First-principles data

| Crystal | Symmetry | System | experiment | Method | Remark | Result |
|---|---|---|---|---|---|---|
| Ni2Rh2As5 | P-6m2 | - | - | r²SCAN | - | atomic volume 16.3 Å³ per atom |
| Li2CN2 | I4/mmm | - | - | r²SCAN | - | rigidity modulus 15 GPa; modulus of elasticity 42 GPa |
| Al5Na3Se8 | P422 | - | - | HSE06 | - | calculated minimum vertical gap between the valence and conduction bands 2.86 eV; calculated band gap in the presence of spin-orbit coupling 2.81 eV |
| InTa3Se6 | P-62m | (0001) surface | - | r2SCAN+rVV10 | - | vacuum work function 4.28 eV |
| Ta3Ru8Al5 | I4/mmm | - | - | r²SCAN | - | atomic volume 14.2 Å³ per atom |
| In2SrBa2O6 | C2/c | - | - | HSE06 | - | calculated E_gap 3.95 eV |
| Co5FeMg2As2 | P4/mbm | - | - | r²SCAN | - | density 6.84 g/cm³; energy above the lowest-energy combination of other phases 328 meV atom⁻¹; E_coh 3.75 eV atom⁻¹; density of states at the Fermi energy 0.35 per eV per atom |
| Nb8IrCr7O32 | P-1 | - | - | r2SCAN+U | - | density 5.85 g/cm³; energy above the lowest-energy combination of other phases 29 meV atom⁻¹ |
| HfNa2RbCsO4 | Ima2 | - | - | r2SCAN+rVV10 | - | E_f -2.27 eV atom⁻¹ |
| Mo8WRb8Sb6TeO48 | C2 | (11-1)-oriented surface | - | r²SCAN | - | γ_surf 0.49 J/m² |
| Ru2TeS3 | R3 | neutral Te vacancy, Te-rich | - | r2SCAN+rVV10 | - | E_f 3.24 eV |
| calcite-type SrCO3 | R-3c | - | SrCO3 (Pnma): volume 12.84 Å³/atom (diffraction) | r2SCAN+U | - | atomic volume 14.4 Å³ per atom |
| BiKS2 | Fd-3m | - | BiKS2 (R-3m): band gap 1.55 eV (powder, diffuse reflectance) | G0W0 with spin-orbit coupling | - | calculated E_gap 1.86 eV |
| MoPd25Sn6 | Pm-3m | - | - | r²SCAN | - | E_f -0.37 eV atom⁻¹ |
| CdCu2Ge3S8 | P1 | (1-10)-oriented surface, alternate slab termination | - | r²SCAN | may be polar | γ_surf 0.42 J/m² |
| Ti8ScNi4Mg3O24 | R3 | - | - | r²SCAN | - | net magnetic moment μ 0.17 μB/atom |